Calculated properties

- Ag2BaTe2 in Pnma: r²SCAN lattice constant a 11.02 Å, lattice constant b 4.633 Å, lattice constant c 11.90 Å [measured: a = 10.89, b = 4.608, c = 11.813 Å (on the paper's own axes)]
- ordered Cd0.25Zn0.75S0.75Se0.25 in Pma2: r²SCAN lattice constant a 7.901 Å, lattice constant b 7.880 Å, lattice constant c 5.575 Å
- Ir5Cr in P4/mmm, Ru(Ir) (site 2 of 3), site fraction 1/45: r²SCAN lattice constant a 2.699 Å, lattice constant c 11.32 Å, mean distance from the doped site to its 12 nearest neighbours 2.709 Å, change in volume per atom -0.094 %
- AlIn5As6 in C2, Ga(Al), site fraction 1/4: r²SCAN lattice constant a 6.029 Å, lattice constant b 18.10 Å, lattice constant c 6.032 Å, mean distance from the doped site to its 4 nearest neighbours 2.483 Å, change in volume per atom 0.016 %
- Ni3Zr2Hf2As8 in P-4m2, Si(As) (site 3 of 4), 6.25% Si-doped: r²SCAN lattice constant a 3.810 Å, lattice constant c 17.39 Å, mean distance from the doped site to its 2 nearest neighbours 2.192 Å, change in volume per atom -0.267 %
- VZrSe4 in P2/m: rVV10 lattice constant a 6.088 Å, lattice constant b 3.640 Å, lattice constant c 6.319 Å, density 5.432 g/cm³, mean distance to the nearest neighbour 2.597 Å, β of the conventional cell 90.06 °
- TiTa3Co8 in P-4m2, V substituting for Ta (next to 12 Co and 4 Ta), 1 in 6: r²SCAN lattice constant a 4.749 Å, lattice constant c 6.694 Å, mean distance from the doped site to its 16 nearest neighbours 2.797 Å, change in volume per atom -1.030 %
- Ta4N5 in I4/m: r²SCAN lattice constant a 6.861 Å, lattice constant c 4.269 Å, density 13.12 g/cm³, mean distance to the nearest neighbour 2.104 Å, shortest distance between two atoms 2.073 Å [measured: a = 6.835, c = 4.272 Å]
- orthorhombic MgSiN2 in Pna21, Mo substituting for Si, 1 in 8: r²SCAN lattice constant a 5.365 Å, lattice constant b 6.493 Å, lattice constant c 5.008 Å, mean distance from the doped site to its 4 nearest neighbours 1.975 Å, change in volume per atom 3.074 %
- GaIn2BAs4 in Pmm2, C(As) (next to 2 B), site fraction 1/16: r²SCAN lattice constant a 4.134 Å, lattice constant b 7.828 Å, lattice constant c 5.565 Å, mean distance from the doped site to its 2 nearest neighbours 1.537 Å, change in volume per atom -1.718 %
- In4Cu3Ni5 in P3m1, Au(Cu) (next to 5 In and 9 Ni), site fraction 1/9: r²SCAN lattice constant a 4.273 Å, lattice constant c 10.67 Å, mean distance from the doped site to its 14 nearest neighbours 2.853 Å, change in volume per atom 1.404 %
- scheelite strontium tungstate, Lu(Sr), 10% Lu-doped: r²SCAN lattice constant a 5.395 Å, lattice constant c 11.81 Å, mean distance from the doped site to its 8 nearest neighbours 2.382 Å, change in volume per atom -2.377 %